Computed values

At the MACE-MPA-0 (machine-learned potential) level, triclinic Nb2ScYO8 (P1) shows a volume of 12.0 Å³/atom.
According to r²SCAN, YAlO3 (R-3c) has a volume of 10.1 Å³/atom. When YAlO3 (P63/mmc) is measured, the volume is 12.34 Å³/atom (diffraction).
At the PET-OMat-S (machine-learned potential) level, tetragonal NbZrN2 (P4/mmm) (-1% [001] uniaxial strain) shows a volume of 11.5 Å³/atom.
At the optB86b-vdW level, monoclinic PtZrS2Se2 (Pm) shows a volume of 21.7 Å³/atom.
According to AM05, cubic barium zirconate (+4.5% (001) biaxial strain) has a volume of 15.8 Å³/atom. In the lab, unstrained BaZrO3 (Pm-3m) shows a volume of 14.73 Å³/atom (diffraction).
At the GGA-PBEsol level, rhombohedral WVN2 (R-3m) (remark: doubtful) shows a volume of 9.3 Å³/atom.
At the GGA-PBE level, orthorhombic gold(III) oxide (Fdd2) shows a volume of 14.0 Å³/atom. Experimentally, it has a volume of 12.95 Å³/atom (diffraction).
At the GGA-PBEsol level, monoclinic SbS2 (C2/c) shows a volume of 23.2 Å³/atom.
According to GGA-PBEsol, orthorhombic Zr2LaNaO6 (Imm2) has a volume of 13.4 Å³/atom.
At the PET-OMat-S (machine-learned potential) level, tetragonal Sn2Zn2Ba (P4/nmm) (-1% (001) biaxial strain) shows a volume of 26.2 Å³/atom. In the lab, unstrained Sn2Zn2Ba (P4/nmm) shows a volume of 24.92 Å³/atom (diffraction).
At the GFN1-xTB (tight binding) level, rhombohedral TiSi4C5 (R3m) shows a volume of 11.3 Å³/atom.
At the GGA-PBE level, hexagonal TiNb2C (P63/mmc) shows a volume of 15.1 Å³/atom.
According to rev-vdW-DF2, 4H-silver (P63/mmc) has a volume of 17.5 Å³/atom. As measured, it has a volume of 18.04 Å³/atom (diffraction).
According to PET-OMat-S (machine-learned potential), monoclinic cuprous chromite (C2/m) (remark: doubtful) has a volume of 11.5 Å³/atom. When CuCrO2 (R-3m) is measured, the volume is 10.91 Å³/atom (diffraction).
At the EAM (force field) level, monoclinic Zr2Cu (C2/m) (-1.2% (010) biaxial strain) shows a volume of 19.4 Å³/atom. In the lab, unstrained Zr2Cu (I4/mmm) shows a volume of 19.33 Å³/atom (diffraction).
At the GGA-PBEsol level, V3Re (P4/mmm) shows a volume of 13.2 Å³/atom.
At the GGA-PBEsol level, tetragonal In2AsP (P-4m2) (+2.4% (001) biaxial strain) shows a volume of 27.3 Å³/atom.
At the GGA-PBEsol level, rhombohedral HfSi2N4 (R3m) shows a volume of 10.2 Å³/atom.
At the GGA-PBEsol level, cubic perovskite NiLaO3 shows a volume of 10.8 Å³/atom. Experimentally, NiLaO3 (R-3c) has a volume of 11.25 Å³/atom (diffraction).
At the PET-MAD-S 1.6 (machine-learned potential) level, orthorhombic BST50 (Amm2) (-1.5% (001) biaxial strain) shows a volume of 12.4 Å³/atom.
At the GGA-PBE level, tetragonal SnZrBa2O6 (P4/mmm) shows a volume of 14.9 Å³/atom.
According to PET-OMAD-S (machine-learned potential), CO2 (C2) has a volume of 9.2 Å³/atom. As measured, CO2 (Pa-3) has a volume of 14.82 Å³/atom (150 K, diffraction).
According to MACE-MPA-0 (machine-learned potential), orthorhombic Cu2NiRu (Pmm2) has a volume of 12.3 Å³/atom.
At the GGA-PBE level, monoclinic WGeO4 (P2/c) shows a volume of 14.5 Å³/atom.
According to GGA-PBEsol, tetragonal GaCo3Mn3Ge (P4mm) (-2% [001] uniaxial strain) has a volume of 11.4 Å³/atom.
At the CHGNet 0.3.0 (machine-learned potential) level, monoclinic NiFeMn2 (P2/m) (+0.8% (001) biaxial strain) shows a volume of 10.8 Å³/atom.
According to PET-MAD-S 1.6 (machine-learned potential), tetragonal In3AsSb2 (I-4m2) has a volume of 32.7 Å³/atom.
At the GGA-PBE level, rhombohedral Sc4AlN5 (R-3m) shows a volume of 10.9 Å³/atom.
According to GGA-PBEsol, NbSe2F (Amm2) (at 2 GPa) has a volume of 25.4 Å³/atom.
According to GGA-PBEsol, tetragonal Ag2SrSi2 (I4/mmm) (+2% (001) biaxial strain) has a volume of 20.0 Å³/atom. Measurements on unstrained Ag2SrSi2 (I4/mmm) find a volume of 20.11 Å³/atom (diffraction).
At the GGA-PBE level, monoclinic In2Ca3N4 (C2/c) shows a volume of 16.1 Å³/atom.
At the SevenNet-l3i5 (machine-learned potential) level, Mg2Bi (P-6m2) (remark: doubtful: it relaxed to a cell whose proportions differ from the given one's by over 8%) shows a volume of 26.5 Å³/atom.